Simulation summary

With DFT-r2SCAN, we obtain for Ca2Pt3 (No. 166) a calculated VBM–CBM gap of 0.00 eV. Calculations on BaB2O3F2 (No. 157) with an optimally tuned hybrid (PBE-based) yield a tuned short-range Fock exchange fraction α of 35.8 % and a spatial spread of the Wannier orbital on which the hybrid functional is tuned of 0.92 Å². With DFT-r2SCAN, we obtain for Zn2TcO4 (No. 91) a magnetic moment per atom of 0.00 μB per atom. Calculations on LiCaBi (No. 216) with r2SCAN+rVV10 yield a magnetic moment per atom of 0.00 μB per atom. Calculations on NaNiO2 (No. 13) with DFT-r2SCAN yield an atomic volume of 9.8 Å³/atom. Experiment gives NaNiO2 (C2/m) a volume of 9.98 Å³/atom (diffraction). With DFT-r2SCAN, we obtain for NaAu2In (P63/mmc) a magnetic moment per atom of 0.00 μB per atom. Calculations on Sr2ScTaO6 (No. 12) with DFT-HSE06 yield an enthalpy of formation of -3.32 eV atom⁻¹. With DFT-HSE06, we obtain for CsCl-type LiF a calculated minimum direct band gap of 10.92 eV. When LiF (Fm-3m) is measured, the band gap is 13.6 eV (direct). With r2SCAN with spin-orbit coupling, we obtain for TlHgF3 (No. 161) a spin-orbit split-off energy ΔSO (r2SCAN) of 0.137 eV, a VBM spin splitting (r2SCAN) of 10 meV, a Rashba parameter at the VBM (r2SCAN) of 0.17 eV Å, a r²SCAN spin-splitting energy ΔE at the CBM of 0.000 meV and a r²SCAN conduction-band-edge Rashba constant of 0.01 eV Å. With DFT-r2SCAN, we obtain for Cs2LiYSb2 (No. 115) an atomic volume of 39.1 Å³/atom. With DFT-r2SCAN, we obtain for LiMn2TaO6 (No. 149) a mass density of 6.11 g/cc and an E_coh of 5.76 eV atom⁻¹. Calculations on CrOBr (No. 59) with DFT-PBE yield an atomic volume of 20.0 Å³/atom. In the lab, it shows a volume of 17.40 Å³/atom (diffraction). With r2SCAN+D4, we obtain for BiSc2Se3Br3 (No. 11) an atomic volume of 29.1 Å³/atom. Calculations on RbBaAlF6 (No. 156) with DFT-HSE06 yield an atomic volume of 14.5 Å³/atom. With DFT-r2SCAN, we obtain for SrZnOS (No. 186) a mass density of 4.35 g/cc, an energy above the lowest-energy combination of other phases of -3 meV/atom and an E_coh of 4.32 eV atom⁻¹. Calculations on LuMnB4 (No. 65) with DFT-r2SCAN yield an atomic volume of 9.2 Å³/atom. Calculations on tolbachite (CuCl2) (C2/m) with r2SCAN+rVV10 yield an enthalpy of formation of -0.80 eV atom⁻¹. Experiment gives it a formation enthalpy of -220.1 kJ/mol (298 K). Calculations on TcF4 (I-42m) with DFT-HSE06 yield a calculated VBM–CBM gap of 3.99 eV. With DFT-PBE, we obtain for CaHgO2 (R-3m) an atomic volume of 17.9 Å³/atom. Calculations on CsPrPt2 (No. 166) with DFT-HSE06 (remark: 4f levels left out) yield a calculated VBM–CBM gap of 0.33 eV. With DFT-r2SCAN, we obtain for LaIrH5 (No. 71) an atomic volume of 9.8 Å³/atom. Calculations on Tl4ICl3 (No. 6) with r2SCAN+rVV10 yield an enthalpy of formation of -1.06 eV atom⁻¹. Calculations on Th3P4-type Ti3N4 with DFT-r2SCAN yield an enthalpy of formation of -1.48 eV atom⁻¹. Calculations on MgVMnH6 (No. 129) with DFT-r2SCAN yield an enthalpy of formation of -0.15 eV atom⁻¹.